Computed values

monoclinic O4 Si1 Sn1 (space group #14), (010) surface, 9.1 Å film
functional: PET-OMat-S+D3(BJ) (machine-learned potential)
surface energy σ: 1.3 J m-2

monoclinic Ba2 Ca2 Li1 Mg3 Zn4 (space group #6)
functional: SevenNet-0 (machine-learned potential)
bulk modulus K: 25 GPa

CdZnAlGa3O8 (space group R3m)
functional: LAK
remark: doubtful: it includes the strain energy of another functional's geometry
excess enthalpy over a mechanical mixture of F-43m CdZnGa4O8 and F-43m CdZnAl4O8: 4.025 meV per atom

tetragonal Co3 Nb2 Ta1 (space group #123), W_Nb defect, 1 in 8
functional: PBEsol
substitutional energy: 0.7 eV

orthorhombic Ge2 Ni1 Ti1 (space group #31), (100) surface, 3.9 Å film
functional: PBEsol
surface energy σ: 1.3 J m-2

monoclinic Ag8 Cs1 Y1 (space group #12), (010) surface, 9.4 Å film
functional: LDA
WF: 3.6 eV

La2TeI2 (space group R-3m), sheet, 2 layers
functional: vdW-DF-cx
cleaving energy: 0.3 J m-2

rhombohedral In1 S1 Se2 Y1 (space group #160)
functional: PBE+D3(BJ)
mean atomic volume: 26 Å³/atom

monoclinic B2 Co1 Ni1 (space group #11), (001) surface, 16.0 Å film
functional: LDA
remark: doubtful: it includes the strain energy of another functional's geometry
surface energy σ: 2.8 J m-2

orthorhombic N5 Nb3 V2 (space group #38), (010) surface, 21.4 Å film
functional: PBEsol
DOS near E_F (about ±0.2 eV): 0.305 states/eV per atom

β-indium monoselenide (space group #194), Zn_In defect, 1 in 16
functional: MACE-MPA-0+D3(BJ) (machine-learned potential)
substitutional energy: 0.4 eV

rhombohedral Al1 Mg1 (space group #166), (10-10) surface, 10.5 Å film
functional: SevenNet-0 (machine-learned potential)
surface energy σ: 0.5 J m-2

VMnB2 (space group Amm2)
functional: MACE-MPA-0 (machine-learned potential)
lowest optical phonon frequency at Γ (imaginary shown as negative): 189.4 cm^-1

β-silicon nitride, v_N (q = 0) defect (site 1 of 2), 28-atom cell, Si-rich
functional: PBE
remark: doubtful
ΔE_f: 3.7 eV

rhombohedral Cs1 F2 Na1 (space group #166)
functional: PBEsol
bulk modulus K: 30 GPa

In3GaSe3S (space group Pm)
functional: r2SCAN+rVV10
hole effective mass m_h* harmonically averaged over directions: 0.264 m_0
Hill-averaged shear modulus G_H: 16.99 GPa
E_Hill: 42.70 GPa
VRH Poisson's ratio: 0.257

As3 N4 Sb1, 2D sheet
functional: PBE
mean nearest-neighbor separation: 1.929 Å
distance between the outermost atomic planes: 2.307 Å
lattice constant a: 6.087 Å
lattice parameter b: 8.351 Å
average distance from As to its 3 nearest neighbors: 1.923 Å
average distance from Sb to its 3 nearest neighbors: 2.098 Å

cubic Li2 Y1 (space group #227), Li_Y (q = 0) defect, 24-atom cell
functional: LDA
mean outward relaxation of the nearest neighbours around the defect: 0.002 Å
maximum atomic displacement in the host lattice: 0.086 Å

monoclinic Al2 As3 Ga2 In1 Sb2 (space group #8)
functional: PBE
remark: doubtful: the gap is so narrow that the bands may be inverted
hole effective mass m_h* harmonically averaged over directions: 0.052 m_0

orthorhombic Mo1 N2 Ta1 (space group #25)
functional: LAK
remark: doubtful: it includes the strain energy of another functional's geometry
ΔE_f: -0.8 eV atom⁻¹

hexagonal Co1 Pd1 (space group #187), (11-20) surface, 7.9 Å film
functional: PBE
DOS near E_F (about ±0.2 eV): 1.174 states/eV per atom
spin polarisation in the vicinity of the Fermi level: -79.75 %
largest single-site spin moment (m_max): 2.038 μ_B

Hf6C5 (space group C2/m), P substituting for C (site 3 of 3), 1 in 15
functional: r2SCAN
DOS near E_F (about ±0.4 eV): 0.236 states/eV per atom

rhombohedral scandium aluminate (space group #161)
functional: SevenNet-l3i5 (machine-learned potential)
Hill-averaged shear modulus G_H: 95.96 GPa
E_Hill: 245.4 GPa
elastic tensor component C11: 356.6 GPa
elastic tensor component C12: 164.0 GPa
elastic tensor component C13: 103.0 GPa
elastic tensor component C33: 254.6 GPa
lab value: ScAlO3 (perovskite, Pnma): shear modulus 140 GPa (isotropic aggregate value)

rock salt zinc oxide (space group #225), (110) surface, 7.6 Å film
functional: PBEsol
surface energy σ: 1.7 J m-2

hexagonal Mo3 Te8 W1 (space group #187), v_Te (q = 0) defect (site 2 of 4), 36-atom cell, from the pure elements
functional: r2SCAN
remark: doubtful: it includes the strain energy of another functional's geometry
ΔE_f: 1.9 eV

tetragonal Br4 Cu2 Hg1 (space group #121), Bi_Hg defect, 1 in 5
functional: r2SCAN
remark: doubtful
substitutional energy: 0.9 eV

ZnGeN2 (space group R-3m)
functional: MACE-MPA-0 (machine-learned potential)
mean atomic volume: 10 Å³/atom
lab value: ZnGeN2 (Pna21): volume 11.40 Å³/atom (diffraction)

tetragonal C2 Hf1 Ta1 (space group #123)
functional: PBE
lattice constant a: 3.229 Å
lattice parameter c: 4.545 Å
density: 13.44 g/cm³
mean nearest-neighbor separation: 2.272 Å
smallest interatomic separation: 2.272 Å
lab value: Ta0.5Hf0.5C (alloy, rock salt, Fm-3m): density 13.6 g/cm³ (X-ray diffraction)

cubic STO (space group #221), F_O defect, 1 in 24
functional: SevenNet-0+D3(BJ) (machine-learned potential)
substitutional energy: -0.4 eV

rhombohedral Al1 O6 Sc1 Y2 (space group #146), Sc_Y (q = 0) defect (site 2 of 2), 40-atom cell, from the pure elements
functional: r2SCAN
ΔE_f: 0.5 eV

tetragonal Cu3 Ni5 (space group #139), Mn_Cu defect (next to 4 Cu and 8 Ni), 8.33% Mn
functional: PBE
M_tot per cell: 11.41 μ_B
largest single-site spin moment (m_max): 3.297 μ_B

Mo (space group Im-3m), (001) surface, 6.3 Å film
functional: PBE
DOS near E_F (about ±0.2 eV): 1.290 states/eV per atom